Experimentally, RbScS2 (R-3m) has a volume of 23.98 Å³/atom (293 K, diffraction). RbScS2 (space group R-3m) was studied in r2SCAN+rVV10, where its volume equals 24.0 Å³ per atom.
Within r2SCAN, Y11Al20WO48 (space group F222) is found to have a volume of 10.8 Å³ per atom.
IrY₃O₆ (space group No. 148) was studied in r2SCANh, where its volume equals 13.6 Å³ per atom.
Within r2SCAN, Ba2Ag3In2 (space group Cmcm) is found to have a volume of 28.9 Å³ per atom.
SnRh₁₅Y₁₆ (space group No. 225) was studied in r2SCAN, where its volume equals 20.4 Å³ per atom.
Within HSEsol, BiAlB₂O₆ (space group No. 5) is found to have a volume of 13.7 Å³ per atom.
Bi2OSe2 (space group P4/nmm) was studied in r2SCAN+D4, where its volume equals 24.0 Å³ per atom.
Measurements on ZrO (Fm-3m) find a volume of 12.33 Å³/atom (diffraction). Within r2SCAN, rock-salt ZrO (space group Fm-3m) is found to have a volume of 12.0 Å³ per atom.
When Ga5V2 (P4/mbm) is measured, the volume is 15.47 Å³/atom (diffraction). Ga₅V₂ (space group No. 127) was studied in r2SCAN+rVV10, where its volume equals 15.3 Å³ per atom.
Within HSE06, ordered Cd₀.₈Zn₀.₂O (space group No. 160) is found to have a volume of 15.4 Å³ per atom.
Experimentally, Al2Ca3O6 (Pm-3m) has a volume of 13.43 Å³/atom (diffraction). Al₂Ca₃O₆ (space group No. 148) was studied in r2SCAN, where its volume equals 13.7 Å³ per atom.
Within r2SCAN, Rb3Sn4 (space group I-43m) is found to have a volume of 50.6 Å³ per atom.
Within r2SCAN, ordered In₀.₇₅Al₀.₂₅P (space group No. 121) is found to have a volume of 24.3 Å³ per atom.
1T-HfSe₂ (space group No. 164) was studied in r2SCAN+rVV10, where its volume equals 25.2 Å³ per atom.
Ga₃ZnNi₄ (space group No. 146) was studied in r2SCAN, where its volume equals 12.2 Å³ per atom.
IrBaO₂ (space group No. 63) was studied in r2SCAN, where its volume equals 17.3 Å³ per atom.
Measurements on Mn3RhN (Pm-3m) find a volume of 12.19 Å³/atom (diffraction). antiperovskite Mn3RhN (space group Pm-3m) was studied in r2SCAN, where its volume equals 12.1 Å³ per atom.
Within r2SCAN, Zn₃Au₈La₆ (space group No. 6) (no spin) is found to have a volume of 24.7 Å³ per atom.
In the lab, CaMg2Bi2 (P-3m1) shows a volume of 29.76 Å³/atom (diffraction). CaMg2Bi2 (space group P-3m1) was studied in HSE06, where its volume equals 30.1 Å³ per atom.
Within r2SCAN, VNb₂C₂ (space group No. 12) is found to have a volume of 12.2 Å³ per atom.
Within r2SCAN, thortveitite-type Sc₂Ge₂O₇ is found to have a volume of 12.5 Å³ per atom.
Within PBEsol, GaCo₃Fe₂ (space group No. 164) is found to have a volume of 11.1 Å³ per atom.
Within r2SCAN, ordered Au₃Cd₀.₅Zn₁.₅ (space group No. 11) is found to have a volume of 16.6 Å³ per atom.
Cu2Ga2Se3S (space group C2) was studied in r2SCAN, where its volume equals 20.9 Å³ per atom.